DFT results

ordered Cd0.5Zn0.5Se0.25Te0.75 (Amm2); PBEsol; volume 29 A^3/atom
ordered In0.5Al0.5P0.5As0.5 (Pmn21), using the InGaPAs cell parameters; MACE-MPA-0 (machine-learned potential) (remark: without LO-TO splitting); highest Γ-point phonon frequency 402 cm^-1
stannite Cu2CdSnS4 (I-42m), +1% uniaxial strain along [110], other dimensions held; HSE06; calculated smallest direct gap 1.205 eV; ΔE vs. the undeformed cell 0.686 meV/atom; σ (uniaxial, tension positive) 1.133 GPa; vs experimental value: unstrained Cu2CdSnS4 (I-42m): band gap 1.45 eV
SiSe2 (Pa-3); rev-vdW-DF2; volume 20 A^3/atom; vs experimental value: SiSe2 (Ibam): volume 28.25 Å³/atom (diffraction)
Rb4SnPb3Br12 (rubidium tin lead bromide) (I4/m), using the Cs4SnPb3Br12 cell parameters; HSE06; calculated energy band gap 2.3 eV
BaGa2GeO6 (R-3); SCAN+rVV10; calculated smallest direct gap 4.168 eV
Hg6TeS3Se2, freestanding sheet, biaxial in-plane strain ε = +0.8%; PBEsol (remark: doubtful); ionization potential (IP) 5.3 eV
Ca2LaAg2Al7 (R-3m); PBEsol; formation energy per atom -0.4 eV atom⁻¹
LiTaS3 (lithium tantalum sulfide) (Pnma); HSE06; calculated energy band gap 1.0 eV
wurtzite ZnSe, -2.25% [1-100] uniaxial strain, lateral dimensions fixed; HSE06; mean nearest-neighbour distance 2.443 angstrom; minimum first-shell distance around Zn 2.443 angstrom; distance from zinc to the furthest atom in its first coordination sphere 2.459 angstrom
Ti3GeO (Pm-3m); AM05 (remark: doubtful); net magnetic moment μ 0.2 μB per atom
anticotunnite Mg2Ge; LAK; DOS within ~0.4 eV of EF 0.159 states/eV per atom; total-energy difference E − E_Fm-3m 96.69 meV/atom
Ag6PO5Br (F-43m); SG4 (remark: without LO-TO splitting); highest Γ-point phonon frequency 947 cm^-1
Ga2CaSe2Te2 (Cccm), +3.6% biaxial strain parallel to (001); HSE06; calculated smallest direct gap 1.847 eV; directionally averaged hole effective mass (harmonic mean) 0.574 m_e; ΔE vs. the undeformed cell 17.30 meV/atom; avg. in-plane stress (+ = tension) 2.522 GPa
rock-salt BiLu, -1.5% strain applied along the [001] axis; rev-vdW-DF2; calculated energy band gap 0.0 eV; vs experimental value: unstrained BiLu (Fm-3m): band gap 0 eV (metallic, no gap)
KUCuS3 (Cmcm); LDA; DOS within ~0.4 eV of EF 1.028 states/eV per atom; spin polarization near EF 93.93 %; largest local magnetic moment (spin contribution) 1.723 Bohr magnetons